formula; space group; system; functional; remark; result; measured
InSbSe3; R3m; -; PET-OMAD-S+D3(BJ) (machine-learned potential); -; "stiffness matrix element C44 21.71 GPa; Poisson's ratio from the Hill-averaged bulk and shear moduli 0.311"; -
Zn7S4Se3; R3m, No. 160; R3m atomic arrangement with 29% mixed pairs; Stillinger-Weber (force field); -; "stiffness matrix element C44 29.39 GPa; Poisson's ratio from the Hill-averaged bulk and shear moduli 0.334; longitudinal sound velocity v_l (polycrystalline) 5.205 km s⁻¹; shear sound speed (polycrystalline) 2.600 km s⁻¹; θ_D from the mean sound velocity 314.1 K"; -
HfZr2MoO8; P-4m2, No. 115; -; SevenNet-0 (machine-learned potential); -; stiffness matrix element C44 13.39 GPa; -
Zr2CSe MAX phase; P63/mmc; -; SevenNet-0 (machine-learned potential); -; "stiffness matrix element C44 67.56 GPa; Poisson's ratio from the Hill-averaged bulk and shear moduli 0.280; longitudinal sound velocity v_l (polycrystalline) 5.767 km s⁻¹; shear sound speed (polycrystalline) 3.189 km s⁻¹; θ_D from the mean sound velocity 413.8 K"; -
Ca2AlTaO6; P4/mmm, No. 123; -; SevenNet-l3i5 (machine-learned potential); -; stiffness matrix element C44 79.80 GPa; -
OsRhAl2; Fm-3m; -; DFT-PBE; -; "stiffness matrix element C44 134.8 GPa; Poisson's ratio from the Hill-averaged bulk and shear moduli 0.256; longitudinal sound velocity v_l (polycrystalline) 6.100 km s⁻¹; shear sound speed (polycrystalline) 3.492 km s⁻¹; θ_D from the mean sound velocity 482.6 K"; -
In3P2Sb; P3m1, No. 156; -; PET-OMat-S (machine-learned potential); -; stiffness matrix element C44 21.80 GPa; -
Cu; Fm-3m; -; DFT (LDA); -; stiffness matrix element C44 98.44 GPa; C44 75.4 GPa (single crystal, 298 K, adiabatic)
ThPt3; Pm-3m; -; DFT-PBEsol; -; "stiffness matrix element C44 52.95 GPa; Poisson's ratio from the Hill-averaged bulk and shear moduli 0.375; longitudinal sound velocity v_l (polycrystalline) 3.851 km s⁻¹; shear sound speed (polycrystalline) 1.724 km s⁻¹; θ_D from the mean sound velocity 219.8 K"; -
HgPbSTe; R3m; -; MACE-MPA-0 (machine-learned potential); doubtful: it relaxed to a cell whose proportions differ from the given one's by over 8%; "stiffness matrix element C44 6.74 GPa; Poisson's ratio from the Hill-averaged bulk and shear moduli 0.386; longitudinal sound velocity v_l (polycrystalline) 1.797 km s⁻¹; shear sound speed (polycrystalline) 0.773 km s⁻¹; θ_D from the mean sound velocity 78.97 K"; -
BaPbSn2O6; P4/mmm, No. 123; -; MACE-MPA-0 (machine-learned potential); -; "stiffness matrix element C44 77.47 GPa; Poisson's ratio from the Hill-averaged bulk and shear moduli 0.258; longitudinal sound velocity v_l (polycrystalline) 5.555 km s⁻¹; shear sound speed (polycrystalline) 3.171 km s⁻¹; θ_D from the mean sound velocity 432.0 K"; -
ordered TlGaS0.5Se1.5; P3m1, No. 156; -; PET-OMat-S+D3(BJ) (machine-learned potential); -; stiffness matrix element C44 10.43 GPa; -
Te-I; -; -; PET-OMat-S+D3(BJ) (machine-learned potential); -; "stiffness matrix element C44 36.41 GPa; Poisson's ratio from the Hill-averaged bulk and shear moduli 0.336; longitudinal sound velocity v_l (polycrystalline) 2.788 km s⁻¹; shear sound speed (polycrystalline) 1.385 km s⁻¹; θ_D from the mean sound velocity 144.7 K"; C44 31.2 GPa (trigonal, single crystal), Poisson's ratio 0.33 (hexagonal), longitudinal speed of sound 2610 m/s, or 2.61 km/s, transverse speed of sound 1.41 km/s (polycrystal, 98% dense, ultrasonic pulse-echo), Debye temperature 153 K (low-temperature value)
Rb2PtH4; I4/mmm, No. 139; lattice parameters set to K2PtH4 values; MACE-MPA-0 (machine-learned potential); -; "stiffness matrix element C44 8.67 GPa; Poisson's ratio from the Hill-averaged bulk and shear moduli 0.367; longitudinal sound velocity v_l (polycrystalline) 2.853 km s⁻¹; shear sound speed (polycrystalline) 1.308 km s⁻¹; θ_D from the mean sound velocity 165.3 K"; -
NaTiNCl; R3m; -; PET-OMat-S (machine-learned potential); -; "stiffness matrix element C44 25.01 GPa; Poisson's ratio from the Hill-averaged bulk and shear moduli 0.267; longitudinal sound velocity v_l (polycrystalline) 6.008 km s⁻¹; shear sound speed (polycrystalline) 3.389 km s⁻¹; θ_D from the mean sound velocity 452.7 K"; -
BiRuO3; R3m, No. 160; -; MACE-MPA-0 (machine-learned potential); -; stiffness matrix element C44 45.19 GPa; -
TaNiSi; F-43m, No. 216; -; DFT-PBEsol; -; "stiffness matrix element C44 80.96 GPa; Poisson's ratio from the Hill-averaged bulk and shear moduli 0.327; longitudinal sound velocity v_l (polycrystalline) 5.535 km s⁻¹; shear sound speed (polycrystalline) 2.807 km s⁻¹; θ_D from the mean sound velocity 382.2 K"; -
Ge2Si; P3m1, No. 156; -; GFN1-xTB (tight binding); -; "stiffness matrix element C44 34.25 GPa; Poisson's ratio from the Hill-averaged bulk and shear moduli 0.281; empirically estimated Vickers hardness 5.725 GPa; longitudinal sound velocity v_l (polycrystalline) 5.522 km s⁻¹; shear sound speed (polycrystalline) 3.050 km s⁻¹; θ_D from the mean sound velocity 353.0 K"; -
ordered AlTe0.25Se0.375S0.375; P3m1, No. 156; -; MACE-MPA-0+D3(BJ) (machine-learned potential); -; stiffness matrix element C44 10.81 GPa; -
Mg2Ag3In3; P-6m2, No. 187; -; PET-OMat-S (machine-learned potential); -; stiffness matrix element C44 20.29 GPa; -
Cd2Zn2S3Se; P3m1; -; MACE-MPA-0 (machine-learned potential); -; "stiffness matrix element C44 16.32 GPa; Poisson's ratio from the Hill-averaged bulk and shear moduli 0.338; longitudinal sound velocity v_l (polycrystalline) 4.221 km s⁻¹; shear sound speed (polycrystalline) 2.088 km s⁻¹; θ_D from the mean sound velocity 241.5 K"; -
TaTe4; P4/mcc, No. 124; -; PET-OMAD-S (machine-learned potential); -; stiffness matrix element C44 12.48 GPa; -
ordered InGa0.5Al0.5O3; R3, No. 146; -; MACE-MPA-0+D3(BJ) (machine-learned potential); -; "stiffness matrix element C44 77.76 GPa; Poisson's ratio from the Hill-averaged bulk and shear moduli 0.291; longitudinal sound velocity v_l (polycrystalline) 6.638 km s⁻¹; shear sound speed (polycrystalline) 3.603 km s⁻¹; θ_D from the mean sound velocity 541.9 K"; -
LiSrIn3P4; P-43m, No. 215; -; DFT-PBEsol; -; "stiffness matrix element C44 12.94 GPa; Poisson's ratio from the Hill-averaged bulk and shear moduli 0.382; longitudinal sound velocity v_l (polycrystalline) 4.185 km s⁻¹; shear sound speed (polycrystalline) 1.826 km s⁻¹; θ_D from the mean sound velocity 207.7 K"; -
Y4AlN5; R-3m, No. 166; -; MACE-MPA-0 (machine-learned potential); -; "stiffness matrix element C44 95.85 GPa; Poisson's ratio from the Hill-averaged bulk and shear moduli 0.280; longitudinal sound velocity v_l (polycrystalline) 7.105 km s⁻¹; shear sound speed (polycrystalline) 3.926 km s⁻¹; θ_D from the mean sound velocity 547.0 K"; -
ZrNbCN; P4/mmm; -; PET-OMAD-S (machine-learned potential); -; "stiffness matrix element C44 121.1 GPa; Poisson's ratio from the Hill-averaged bulk and shear moduli 0.256; longitudinal sound velocity v_l (polycrystalline) 7.758 km s⁻¹; shear sound speed (polycrystalline) 4.442 km s⁻¹; θ_D from the mean sound velocity 651.0 K"; -
Ta; Im-3m, No. 229; -; DFT-PBEsol; -; stiffness matrix element C44 82.28 GPa; C44 82.6 GPa (single crystal)
ScBSe3; I-4m2, No. 119; -; PET-MAD-S 1.6 (machine-learned potential); -; stiffness matrix element C44 27.06 GPa; -
HfPtSi; F-43m, No. 216; -; DFT-PBE; -; "stiffness matrix element C44 80.79 GPa; Poisson's ratio from the Hill-averaged bulk and shear moduli 0.322; longitudinal sound velocity v_l (polycrystalline) 4.614 km s⁻¹; shear sound speed (polycrystalline) 2.364 km s⁻¹; θ_D from the mean sound velocity 296.1 K"; -
B1 InP; -; -; DFT-r2SCAN; -; "stiffness matrix element C44 33.73 GPa; Poisson's ratio from the Hill-averaged bulk and shear moduli 0.291; longitudinal sound velocity v_l (polycrystalline) 4.890 km s⁻¹; shear sound speed (polycrystalline) 2.655 km s⁻¹; θ_D from the mean sound velocity 320.9 K"; "InP (F-43m): longitudinal speed of sound 5.16 km/s; InP (zincblende, F-43m): Poisson's ratio 0.369 (single crystal, 300 K, stress and transverse strain within {111} plane, from measured elastic constants, ultrasonic wave velocities), transverse speed of sound 3.1 km/s (300 K), Debye temperature 321 K (300 K)"
fcc Pt; -; -; DFT-PBE; -; "stiffness matrix element C44 74.08 GPa; Poisson's ratio from the Hill-averaged bulk and shear moduli 0.387; longitudinal sound velocity v_l (polycrystalline) 4.060 km s⁻¹; shear sound speed (polycrystalline) 1.743 km s⁻¹; θ_D from the mean sound velocity 234.4 K"; C44 76.5 GPa (fcc), Poisson's ratio 0.39, longitudinal speed of sound 3.96 km/s (polycrystal, 293 K), transverse speed of sound 1.73 km/s (293 K), Debye temperature 240 K (calorimetric, low-temperature limit)
Ba2MnFeO6; P4/mmm, No. 123; -; MACE-MPA-0 (machine-learned potential); -; stiffness matrix element C44 87.20 GPa; -